Crystal	Space group	Case	experiment	Functional	Result
PbZrO3	P21/c	at 300 K	-	r2SCAN	single-grain lattice thermal conductivity κl (a axis, 100 nm grain) 1.8 W/m-K; b-axis κph within one 100 nm crystallite 2.4 W/m-K; c-axis κph within one 100 nm crystallite 2.2 W/m-K
Co2Pd2AsP	P4mm	-	-	r2SCAN	electron-phonon interaction constant λel-ph 0.16; relative contribution of the three lowest phonon branches to λ 34 %; SC transition temperature (Tc) 0.00 K; superconducting critical temperature Tc (anisotropic calculation) 0.00 K; electronic specific heat coefficient γ including electron-phonon enhancement 3.4 mJ/(K² mol of formula units); N(EF) for both spins 0.21 per eV per atom
PtB	P-3m1, No. 164	-	-	PBEsol + spin-orbit coupling	ħω_ph at 50% of cumulative ρ(77 K) 9.6 meV
β-Si3N4	P63/m, No. 176	electrons in the conduction band	-	HSE06 + spin-orbit coupling	thermopower S with 1e+18 carriers/cm³ at 600 K -564 μV/K; thermopower S with 1e+19 carriers/cm³ at 600 K -368 μV/K; thermopower S with 1e+20 carriers/cm³ at 600 K -194 μV/K; thermopower S with 1e+21 carriers/cm³ at 600 K -120 μV/K
La3As2Te	P-3m1	-	-	r2SCAN	electron-phonon interaction constant λel-ph 0.16; relative contribution of the three lowest phonon branches to λ 9 %; SC transition temperature (Tc) 0.00 K; superconducting critical temperature Tc (anisotropic calculation) 0.00 K; electronic specific heat coefficient γ including electron-phonon enhancement 4.6 mJ/(K² mol of formula units); N(EF) for both spins 0.28 per eV per atom
Sr3Mn2TiO9	P-3m1	-	-	r2SCAN+U	average self-force constant of Sr 117 N/m; average self-force constant of Mn 401 N/m; average self-force constant of Ti 311 N/m; average self-force constant of O 185 N/m
melilite-type Na2LiBe2F7	-	-	volume = 11.63 Å³/atom (diffraction)	r2SCAN	volume 11.3 Å³ per atom
pyrite-type MnS2	-	-	-	r2SCAN	single-axis rms displacement u_rms (Mn, 298 K) 0.102 angstrom; single-axis rms displacement u_rms (S, 298 K) 0.089 angstrom
TmBi2O4I	P4/mmm, No. 123	at T = 300 K	-	r2SCAN	phonon frequency at which cumulative κ_lat reaches 50% of the total 61 cm^-1; phonon frequency at which cumulative κ_lat reaches 90% of the total 285 cm^-1
Rb2CuAuBr6	I4/mmm, No. 139	-	-	r2SCAN+rVV10	constant-volume specific heat (Cv, 298 K) 0.268 J g⁻¹ K⁻¹
NaSi	C2/c, No. 15	-	-	r2SCAN	band center of the strongest IR absorption 205 cm^-1; IIR of the strongest band 62.1 km/mol; sum of IR intensities 381 km/mol; frequency of the highest polar LO mode 504 cm^-1
Rh5InAl4	P4/mmm	-	-	r2SCAN	maximum phonon energy 50 meV